Task: estimate the HSE03 result for a 2D form of ordered W0.5Mo0.5S2.
Answer: theoretical bandgap 2.2 eV

Task: estimate the GW (G0W0@PBE) result for rhombohedral Li7Ag2N3 (R-3m) (+5.4% shear, axes [1-100] and [0001]).
Answer: theoretical bandgap 0.9 eV

Task: estimate the HSEsol result for Ga2SeS (P-6m2) (at 2 GPa).
Answer: theoretical bandgap 1.7 eV

Q: What does PBE+D3(BJ) give for rhombohedral CaAsTe3 (R-3)?
A: The theoretical bandgap is 0.8 eV.

Q: What does PBE0@PBE give for monoclinic Zr2N2O (P21/m) (-3% isotropic strain within the (001) plane)?
A: The theoretical bandgap is 2.8 eV.

Task: estimate the revPBE result for monoclinic Zn2As2O7 (zinc pyroarsenate) (C2/m) (-1% isotropic strain within the (010) plane).
Answer: theoretical bandgap 2.4 eV

Task: estimate the SCAN result for trigonal Sn2GePb (P3m1) (uniaxial [0001] strain of -2%).
Answer: theoretical bandgap 0.0 eV

Task: estimate the HSE06@PBE result for rhombohedral ZnSiO3 (zinc metasilicate) (R32) ([0001] axis strained by -3%, remaining dimensions unchanged).
Answer: theoretical bandgap 5.5 eV

Task: estimate the PBEsol+SOC result for Al3InP4 (Pm-3m).
Answer: theoretical bandgap 0.0 eV

Task: estimate the HSE06 result for Si3SnC2 (P321).
Answer: theoretical bandgap 1.5 eV

As measured, unstrained CrSb (P63/mmc) has a band gap of 0 eV (metallic, no gap).
Q: What does SCAN give for NiAs-type chromium antimonide (+3.6% isotropic strain within the (10-10) plane)?
A: The theoretical bandgap is 0.0 eV.

Task: estimate the PBE result for Sr2GaTaO6 (Fm-3m) (+3% biaxial strain in the (110) plane, other dimensions held).
Answer: theoretical bandgap 3.8 eV